DFT results

Calculations on W₂Mo₂S₅Se₃ in No. 156 with PBE+D3(BJ) yield a unit-cell parameter a of 3.198 angstrom, a length of lattice vector c of 24.70 angstrom, a volumetric mass density of 7.259 g/cm3 and an average nearest-neighbor distance of 2.448 angstrom. Calculations on LaLuO₃ in No. 12 (+2% uniaxial strain along [100]) with DFT (r2SCAN) yield a unit-cell parameter a of 13.69 angstrom, a b-axis lattice constant of 3.775 angstrom, a length of lattice vector c of 6.507 angstrom, a volumetric mass density of 8.110 g/cm3, an average nearest-neighbor distance of 2.268 angstrom and a minimum first-shell distance around La of 2.345 angstrom. Calculations on Ba2YCu3O8 in P4/mmm (at 4 GPa) with DFT (r2SCAN) yield a unit-cell parameter a of 3.859 angstrom, a length of lattice vector c of 11.28 angstrom, a volumetric mass density of 6.742 g/cm3, an average nearest-neighbor distance of 2.089 angstrom, a minimum first-shell distance around Y of 2.376 angstrom and a longest Y bond length in the first coordination shell of 2.376 angstrom. With DFT (PBE), we obtain for Co₄SnP in No. 187 (at 16 GPa) a unit-cell parameter a of 3.972 angstrom, a length of lattice vector c of 4.964 angstrom, a volumetric mass density of 9.439 g/cm3, an average nearest-neighbor distance of 2.315 angstrom, a minimum first-shell distance around Sn of 2.293 angstrom and a longest Sn bond length in the first coordination shell of 2.637 angstrom. With PBE+D3(BJ), we obtain for a two-dimensional crystal of ZnIn₂S₄ a unit-cell parameter a of 3.883 angstrom, an average nearest-neighbor distance of 2.425 angstrom and a thickness excluding van der Waals radii of 9.460 angstrom. With r²SCAN+D3(BJ), we obtain for W₃ReS₄Se₄ in No. 156 (-2% biaxial strain in the (0001) plane) a unit-cell parameter a of 3.170 angstrom, a length of lattice vector c of 25.68 angstrom, a volumetric mass density of 8.784 g/cm3, an average nearest-neighbor distance of 2.435 angstrom, a minimum first-shell distance around W of 2.398 angstrom and a longest W bond length in the first coordination shell of 2.515 angstrom. With DFT (r2SCAN), we obtain for BaSrHfZrO₆ in No. 10 (at 2 GPa) a unit-cell parameter a of 5.832 angstrom, a b-axis lattice constant of 4.164 angstrom, a length of lattice vector c of 5.835 angstrom, a volumetric mass density of 6.921 g/cm3, an average nearest-neighbor distance of 2.209 angstrom and a minimum first-shell distance around O of 2.064 angstrom. Calculations on AgCrSe2 in R3m with DFT (PBE) yield a unit-cell parameter a of 3.755 angstrom, a length of lattice vector c of 21.08 angstrom, a volumetric mass density of 6.151 g/cm3, an average nearest-neighbor distance of 2.548 angstrom, a minimum first-shell distance around Cr of 2.530 angstrom and a longest Cr bond length in the first coordination shell of 2.583 angstrom. Measurements on it find a = 3.68, c = 21.225 Å (hexagonal delafossite-type, polar R3m). Calculations on ScInN₂ in No. 12 (+3% biaxial strain in the (001) plane) with DFT (PBEsol) yield a unit-cell parameter a of 17.23 angstrom, a b-axis lattice constant of 3.328 angstrom, a length of lattice vector c of 5.512 angstrom, a volumetric mass density of 6.312 g/cm3, an average nearest-neighbor distance of 2.238 angstrom and a minimum first-shell distance around In of 2.239 angstrom. Calculations on CaAl₂HfO₆ in No. 44 (at 6 GPa) with DFT (PBEsol) yield a unit-cell parameter a of 5.160 angstrom, a b-axis lattice constant of 7.321 angstrom, a length of lattice vector c of 5.119 angstrom, a volumetric mass density of 6.329 g/cm3, an average nearest-neighbor distance of 1.922 angstrom and a minimum first-shell distance around Hf of 2.056 angstrom. Calculations on a two-dimensional crystal of PtO₂ with DFT (PBE) yield a unit-cell parameter a of 3.152 angstrom, an average nearest-neighbor distance of 2.051 angstrom and a thickness excluding van der Waals radii of 1.891 angstrom. Calculations on monoclinic HfO2 in P21/c with DFT (PBEsol) yield a unit-cell parameter a of 5.077 angstrom, a b-axis lattice constant of 5.157 angstrom, a length of lattice vector c of 5.246 angstrom, a volumetric mass density of 10.33 g/cm3, an average nearest-neighbor distance of 2.065 angstrom and an angle between the a and c axes of the conventional cell of 99.65 °. Experiment gives it a = 5.117, b = 5.175, c = 5.291 Å (on the paper's own axes) and a density of 10.108 g/cm³ (monoclinic, baddeleyite type, 298 K, X-ray density).